## FeMnY$_{2}$O$_{6}$ in P2$_{1}$/c
Boltzmann equation in r2SCAN+U results
remark: without scattering by spins
lattice thermal conductivity anisotropy κ$_{max}$/κ$_{min}$ at 300 K (r2SCAN+U): 1.48
lattice thermal conductivity along the least conductive direction at 300 K (r2SCAN+U): 3.55 W/m·K
r2SCAN+U BTE lattice thermal conductivity κ$_{lat}$ at 300 K, averaged over x, y and z: 4.34 W/m·K

## PrCa$_{2}$NaF$_{8}$ in I4/mmm
BSE on r2SCAN results
F K-edge XLD: 0.20 Mb
BSE core-exciton binding energy of the first F K-edge peak: 2.8 eV

## CdCuAgSiSe$_{4}$ in I$\bar{4}$
DFT (r2SCAN) results
E$_{f}$: -0.45 eV per atom

## melilite-type Be$_{2}$Y$_{2}$SiO$_{7}$
DFT (r2SCAN) results
electronic part of the relative permittivity at the r²SCAN level: 3.39

## ZrSnSe4 in P-3m1, temperature: 300
r2SCAN+rVV10 results
LTC in the direction of easiest heat flow at 300 K from the phonon Boltzmann equation at the r2SCAN level: 9.98 W/m·K
r2SCAN-BTE orientationally averaged lattice thermal conductivity at 300 K in the isotopically pure limit: 7.23 W/m·K
four-phonon scattering fraction for heat-carrying modes at 300 K from the Boltzmann transport equation with r2SCAN: 5.1 %
phonon MFP at 50% of cumulative κ$_{L}$ at 300 K from the Boltzmann transport equation with r2SCAN: 40.5 nm
phononic thermal conductivity κ$_{ph}$ parallel to the crystallographic a axis at 300 K from the BTE at the r2SCAN level: 9.98 W/m·K
κ$_{ph}$(300 K) parallel to b from the Peierls–Boltzmann equation at the r²SCAN level: 9.98 W/m·K

## Al2SiO5 in Pnnm
DFT (r2SCAN) results
atomic volume: 10.7 Å^3/atom
experiment: volume = 10.69 Å³/atom (diffraction)

## Ga$_{3}$CuAs$_{2}$Se$_{2}$ in P$\bar{4}$m2
DFT (r2SCAN) results
E$_{f}$: -0.51 eV per atom

## calcium telluride in F$\bar{4}$3m
DD-r2SCANH with spin-orbit coupling results
calculated energy band gap: 4.53 eV
experiment: CaTe (Fm-3m): optical gap = 4.1 eV

## Cu$_{2}$Bi$_{3}$Sb$_{3}$O$_{14}$ in R$\bar{3}$m
DFT (r2SCAN) results
atomic volume: 12.7 Å^3/atom

## HfGeSe$_{3}$ in Pnma
hybrid DFT (HSE06) results
calculated E$_{g}$^dir: 1.33 eV

## NiCu$_{2}$O$_{2}$ in C2/c
DFT (r2SCAN) results
magnetic moment per atom: 0.00 μB per atom

## Ga$_{2}$TeS$_{2}$ in I4$_{1}$md
BSE on r2SCAN results
S K-edge XLD: 0.09 Mb
BSE core-exciton binding energy of the first S K-edge peak: 0.8 eV